{"compound": "hexagonal ordered Ba₀.₅Ca₀.₅S", "space_group": "P6₃/mmc, #194", "system": "(11-20)-oriented surface, 10.4 Å film", "method": "DFT-r2SCAN", "calculated smallest direct gap [eV]": 2.587}
{"compound": "monoclinic Na₅GaGe₂", "space_group": "P2₁/m, #11", "method": "HISS", "calculated smallest direct gap [eV]": 1.135}
{"compound": "triclinic BaAs₂Te₂Se₆", "space_group": "P-1, #2", "system": "(110)-oriented surface, 8.6 Å film", "method": "DFT-HSE06", "calculated smallest direct gap [eV]": 1.804}
{"compound": "KAuO2", "space_group": "Cmcm", "method": "r²SCAN+D4", "calculated smallest direct gap [eV]": 2.337}
{"compound": "tetragonal MgZrN₂", "space_group": "I4₁/amd, #141", "system": "(101)-oriented surface, 4.0 Å film", "method": "DFT-HSE06", "remark": "doubtful", "calculated smallest direct gap [eV]": 2.796}
{"compound": "cubic ruthenium diselenide", "system": "(001)-oriented surface, 9.0 Å film", "method": "HSE06@PBE", "calculated smallest direct gap [eV]": 1.417}
{"compound": "monoclinic K₂PbSSe", "space_group": "P2₁/m, #11", "system": "(010)-oriented surface, 4.3 Å film", "method": "HISS", "calculated smallest direct gap [eV]": 3.172}
{"compound": "trigonal CaBi₂O₆", "space_group": "P-31m, #162", "method": "DFT (LDA)", "calculated smallest direct gap [eV]": 1.593}
{"compound": "monoclinic ScCuSSe", "space_group": "C2/m, #12", "system": "(001)-oriented surface, 11.7 Å film", "method": "DFT-HSE06", "calculated smallest direct gap [eV]": 2.016}
{"compound": "CsCdTlCl6", "space_group": "P312", "system": "(11-20) surface, 6.8 Å film", "method": "HISS", "calculated smallest direct gap [eV]": 4.201}
{"compound": "trigonal CaMg₅P₄", "space_group": "P-3m1, #164", "system": "(11-20)-oriented surface, 8.4 Å film", "method": "DFT-HSE06", "calculated smallest direct gap [eV]": 1.976}
{"compound": "Pb4SSe3", "space_group": "C2/m", "system": "(010) surface, 6.4 Å film", "method": "DFT-HSE06", "remark": "doubtful", "calculated smallest direct gap [eV]": 0.860}
{"compound": "hexagonal LaHBr₂", "space_group": "P6₃/mmc, #194", "system": "two-dimensional crystal, 1 layer", "method": "HSEsol", "calculated smallest direct gap [eV]": 5.221}
{"compound": "orthorhombic strontium trisulfide (SrS₃)", "space_group": "Aea2, #41", "method": "optB88-vdW", "calculated smallest direct gap [eV]": 1.084}
{"compound": "rhombohedral ordered Cd₀.₅Zn₀.₅S₀.₇₅Te₀.₂₅", "space_group": "R3m, #160", "system": "(11-20)-oriented surface, 8.1 Å film", "method": "DFT-HSE06", "calculated smallest direct gap [eV]": 2.454}
{"compound": "monoclinic Hf₂Ti₂SnS₁₀", "space_group": "C2/m, #12", "system": "two-dimensional crystal, 2 layers", "method": "HSE06+D3(BJ)", "calculated smallest direct gap [eV]": 1.645, "hole mass (harmonic mean over directions) [m_e]": 0.326}
{"compound": "CsKZn2As2", "space_group": "P-3m1", "method": "HSE12", "calculated smallest direct gap [eV]": 1.318, "hole mass (harmonic mean over directions) [m_e]": 0.170}
{"compound": "tetragonal InGaWO₆", "space_group": "P-42₁m, #113", "system": "(100)-oriented surface, 9.4 Å film", "method": "HISS+SOC", "calculated smallest direct gap [eV]": 3.884}
{"compound": "tetragonal BaMgBiF", "space_group": "P4/nmm, #129", "lab value": "band gap = 0.9 eV (LaOAgS-type (1111) tetragonal, powder, diffuse reflectance)", "method": "DFT-HSE06", "calculated smallest direct gap [eV]": 1.503, "hole mass (harmonic mean over directions) [m_e]": 0.378}
{"compound": "monoclinic KSnFBr₂", "space_group": "P2₁/m, #11", "method": "DFT (LDA)", "calculated smallest direct gap [eV]": 2.757}
{"compound": "monoclinic rhodium(III) bromide (RhBr₃)", "space_group": "C2/m, #12", "system": "two-dimensional crystal, 4 layers", "method": "HSE06+D3", "calculated smallest direct gap [eV]": 2.715}
{"compound": "rhombohedral ordered Cd₀.₅Zn₀.₅Se", "space_group": "R3m, #160", "lab value": "Cd0.5Zn0.5Se (alloy, F-43m): band gap = 2.1 eV (experimental value quoted from Adachi's 2009 compilation)", "method": "DFT-HSE06", "calculated smallest direct gap [eV]": 1.690}
{"compound": "monoclinic Ge₂PtS₂Te₂", "space_group": "C2/m, #12", "system": "two-dimensional crystal, 2 layers", "method": "DFT (LDA)", "calculated smallest direct gap [eV]": 0.677}
{"compound": "hexagonal lanthanum bromide", "lab value": "optical gap = 5.4 eV (10 K, synchrotron luminescence excitation spectra)", "method": "DFT-HSE06", "calculated smallest direct gap [eV]": 4.650}
{"compound": "orthorhombic ordered Cd₀.₅Zn₀.₅S₀.₅Se₀.₅", "space_group": "Pmn2₁, #31", "system": "(100)-oriented surface, 8.1 Å film", "lab value": "Cd0.5Zn0.5S0.5Se0.5 (wurtzite, P63mc): band gap = 2.43 eV (film, 300 K, optical transmission)", "method": "HISS", "calculated smallest direct gap [eV]": 3.333}
{"compound": "orthorhombic ordered Cs₀.₂Rb₀.₈I", "space_group": "Immm, #71", "method": "HISS+SOC", "calculated smallest direct gap [eV]": 4.817, "hole mass (harmonic mean over directions) [m_e]": 1.122}
{"compound": "monoclinic MgSn₃O₄", "space_group": "C2/m, #12", "method": "HSE06+D3", "calculated smallest direct gap [eV]": 1.755}
{"compound": "trigonal ordered LiNbSe₁.₅S₀.₅", "space_group": "P3m1, #156", "method": "r²SCAN+D3(BJ)-ATM", "calculated smallest direct gap [eV]": 1.223}
{"compound": "Cd4ZnTe5", "space_group": "I-4", "system": "(100) surface, 15.2 Å film", "lab value": "Cd0.8Zn0.2Te (alloy, F-43m): optical gap = 1.57 eV (300 K, transmission cut-on energy, optical transmission)", "method": "N12-SX", "calculated smallest direct gap [eV]": 1.722}
{"compound": "tetragonal CaYSe₂F", "space_group": "P4/nmm, #129", "system": "(100)-oriented surface, 4.0 Å film", "method": "DFT-HSE06", "calculated smallest direct gap [eV]": 2.913}
{"compound": "tetragonal RaPo₃", "space_group": "P4/mbm, #127", "system": "(100)-oriented surface, 12.3 Å film", "method": "DFT-HSE06", "calculated smallest direct gap [eV]": 1.308}
{"compound": "tetragonal ordered CdS₀.₅Se₀.₅", "space_group": "I-42d, #122", "system": "(110)-oriented surface, 4.2 Å film", "method": "HISS", "calculated smallest direct gap [eV]": 3.283}